Computed values

B2 RuAl, lattice parameters set to RuGa values
functional: DFT (LDA)
remark: without LO-TO splitting
highest zone-center phonon frequency: 318 cm⁻¹

Ga2AlBAs4 [Pm], P = 1.5 GPa
functional: DFT (PBE)
theoretical band gap: 0.51 eV

Si3Sb4 [P6_3/m], uniaxial strain ε = -1.5% along [1-100]
functional: DFT (PBEsol)
remark: doubtful
density of states within about 0.4 eV of the Fermi level: 0.275 states/eV per atom

vacancy-ordered double perovskite Cs2SnBr6
functional: PET-OMat-S+D3(BJ) (machine-learned potential)
longitudinal speed of sound in a polycrystal: 2.069 km/s
transverse speed of sound in a polycrystal: 1.124 km/s
elastic Debye temperature: 112.8 K

cubic Pb2ScNbO6
functional: MACE-MPA-0 (machine-learned potential)
volume: 13.9 Å³ per atom

GeSb2Te4, isolated sheet, in-plane uniaxial ε = +1%, ⊥ shortest lattice translation
functional: DFT (PBEsol)
energy relative to the unstrained cell: 0.491 meV/atom
uniaxial stress, positive in tension: 0.893 N/m

Zn4SeTe3 [P3m1]
functional: HSE06+D3(BJ)
theoretical band gap: 1.65 eV

VPdGa [Amm2]
functional: DFT (PBE)
largest spin moment on one atom: 1.560 μB

fcc Pd
functional: r²SCAN+rVV10
density of states within about 0.2 eV of the Fermi level: 2.032 states/eV per atom
mean Fermi velocity: 2.940 10⁵ m/s
shear modulus (Hill average): 45.67 GPa
Young's modulus (Hill average): 127.1 GPa
elastic constant C11: 229.4 GPa
elastic constant C12: 179.6 GPa
measured: shear modulus = 50 GPa (fcc, 293 K), Young's modulus = 124 GPa (in tension), C11 = 222.13 GPa (single crystal, 293 K, ultrasonic), C12 = 176 GPa (cubic, single crystal, 298 K, adiabatic)

NbSSe, isolated sheet, biaxially strained in plane by +1.5%
functional: DFT (r2SCAN)
density of states within about 0.2 eV of the Fermi level: 0.974 states/eV per atom
energy relative to the unstrained cell: 6.701 meV/atom
mean in-plane stress, positive in tension: 1.976 N/m

wurtzite GaP, uniaxial strain ε = +2.4% along [11-20]
functional: PBE0@PBE
theoretical band gap: 2.43 eV
measured: GaP (P63mc): band gap = 2.19 eV (nanostructure, film, 10 K, photoluminescence excitation)

WMoO6 [P4cc], under biaxial strain of -1.6% in the (001) plane
functional: DFT (PBEsol)
energy relative to the unstrained cell: 3.380 meV/atom
mean in-plane stress, positive in tension: -2.673 GPa